Ca3PtP2(013) surface (Pnma, orthorhombic) by r2SCAN -> surface energy 0.73 J/m²
CrSiS3 (P-1, triclinic) by r2SCAN+rVV10 -> density 3.07 g/cm³, energy above competing phases 130 meV/atom, cohesive energy 4.29 eV/atom
KGa3Al2SnP6 (R3m, rhombohedral) by HSE06 -> lattice thermal conductivity along a at 300 K by the Boltzmann equation in HSE06 14.37 W/(m K), lattice thermal conductivity along b at 300 K by the Boltzmann equation in HSE06 14.37 W/(m K), lattice thermal conductivity along c at 300 K by the Boltzmann equation in HSE06 1.97 W/(m K), free path beyond which half of the heat is carried at 300 K by the Boltzmann equation in HSE06 43.5 nm, mean lattice thermal conductivity with one isotope of each element at 300 K by the Boltzmann equation in HSE06 10.56 W/(m K), share of the heat-carrying phonons' scattering that is by four-phonon collisions at 300 K by the Boltzmann equation in HSE06 11.9 %
ScHf3Be4Ge4 (P-6m2, hexagonal) by PBEsol -> shear modulus 109 GPa, Young's modulus 258 GPa
orthorhombic SiAs2 (Pbam) by r2SCAN+rVV10 -> magnetic moment 0.00 μB per atom
FeB-type zirconium monogermanide by r2SCAN -> root-mean-square Fermi velocity 4.87 10⁵ m/s, plasma frequency along a 2.31 eV, plasma frequency along b 2.33 eV, plasma frequency along c 2.46 eV
sodium erbium fluoride (P3, trigonal) by r2SCAN (remark: 4f levels left out) -> computed band gap 8.36 eV
Ag2NOF7 (C2, monoclinic) by r2SCAN+rVV10 -> volume 15.4 Å³ per atom
Zn2Ge3O8 (P4_332, cubic) by r2SCAN, at 300 K with vibrations -> volume at 300 K with vibrations by r2SCAN 10.77 Å³ per atom; vs lab value: volume 10.65 Å³/atom (diffraction)
AIS(10-11) surface (R-3m, rhombohedral) by r2SCAN (remark: may be polar) -> surface energy 0.49 J/m²
Ra2PdV2O8 (C2/m, monoclinic) by r2SCAN -> formation energy -2.61 eV per atom
BaLaTi2O5N (P1, triclinic) by r2SCAN -> magnetic moment 0.00 μB per atom
VMo2(01-12) surface (P-3m1, trigonal) by r2SCAN -> work function 4.24 eV
Sc2Te2Se (R-3m, rhombohedral) by r2SCAN+rVV10 -> density 5.13 g/cm³, energy above competing phases 72 meV/atom, cohesive energy 4.78 eV/atom
HgGa2SiP4 (Pmn2_1, orthorhombic) by HSE06 -> formation energy -0.32 eV per atom
ZnIr2Se4 (Fd-3m, cubic), temperature: 300 by HSE06 -> lattice thermal conductivity in its best direction at 300 K by the Boltzmann equation in HSE06 19.83 W/(m K), mean lattice thermal conductivity with one isotope of each element at 300 K by the Boltzmann equation in HSE06 20.43 W/(m K), share of the heat-carrying phonons' scattering that is by four-phonon collisions at 300 K by the Boltzmann equation in HSE06 4.2 %, free path beyond which half of the heat is carried at 300 K by the Boltzmann equation in HSE06 205.1 nm, lattice thermal conductivity along a at 300 K by the Boltzmann equation in HSE06 19.83 W/(m K), lattice thermal conductivity along b at 300 K by the Boltzmann equation in HSE06 19.83 W/(m K)
trirutile zinc antimonate by r2SCAN -> bulk modulus 196 GPa
LiMgGa(211) surface (P4/nmm, tetragonal) by r2SCAN -> surface energy 0.65 J/m²
La7Pt3 (P6_3mc, hexagonal) by r2SCAN -> ratio of the second-greatest to the greatest of the three principal plasma energies 0.82, share of sunlight that a flat surface absorbs 35 %, transmittance of daylight through a film 10 nm thick 31 %, plasmonic quality −ε1/ε2 at 633 nm 0.61, reflectance at 633 nm 65 %, contrast of the reflectance between polarisations at 633 nm 7 points
CoAl2Ta3O6F12 (P-3), no spin by r2SCAN+rVV10 -> density 5.72 g/cm³, cohesive energy 5.95 eV/atom
HfWC2 (R-3m, rhombohedral) by r2SCAN, from the Fermi surface -> mean plasma frequency 5.23 eV
BeInAsTe (P3m1, trigonal) by r2SCAN+rVV10 -> volume 25.5 Å³ per atom
YIrH6 (R-3m, rhombohedral) by r2SCAN -> density 7.13 g/cm³, energy above competing phases -43 meV/atom, cohesive energy 3.68 eV/atom
VWO4 (Pc) by r2SCAN+U+rVV10 -> shear modulus 87 GPa, Young's modulus 230 GPa